Computed values

1. CsRbAgBi (P2_1/m, no. 11): MS0 cell volume per atom 42.6 Å³ per atom
2. Hf2Co6B (Fm-3m, no. 225), +0.75% biaxial strain in the (001) plane: MACE-MPA-0 (machine-learned potential) cell volume per atom 12.1 Å³ per atom
3. SnSi2O6 (C222), C222 order with 67% unlike pairs: r²SCAN cell volume per atom 16.2 Å³ per atom
4. AgCuAl2Se4 (I-42m, no. 121): PET-OMAD-S (machine-learned potential) cell volume per atom 22.6 Å³ per atom
5. NaSnCl3 (Pm, no. 6): SOGGA cell volume per atom 31.9 Å³ per atom
6. ZnP2 (R3m, no. 160): GGA-PBEsol cell volume per atom 15.4 Å³ per atom [lab value: ZnP2 (P43212): volume 19.82 Å³/atom (diffraction)]
7. Ti2SiMoC4 (P3m1, no. 156), -1% biaxial strain in the (0001) plane: GGA-PBEsol cell volume per atom 12.0 Å³ per atom
8. BaAuSeF (P4/nmm, no. 129): r²SCAN cell volume per atom 22.1 Å³ per atom
9. BaAlBO3F2 (P6_3/m, no. 176): GGA-PBEsol cell volume per atom 12.0 Å³ per atom [lab value: volume 12.12 Å³/atom (diffraction)]
10. Zn2Hg2SSe3 (P3m1), +2.4% biaxial strain in the (0001) plane: PET-MAD-S 1.6 (machine-learned potential) cell volume per atom 26.0 Å³ per atom
11. Zr2FeIr (P4/mmm, no. 123), spins parallel: LDA cell volume per atom 16.1 Å³ per atom
12. TaRh (Pnma): r²SCAN cell volume per atom 15.8 Å³ per atom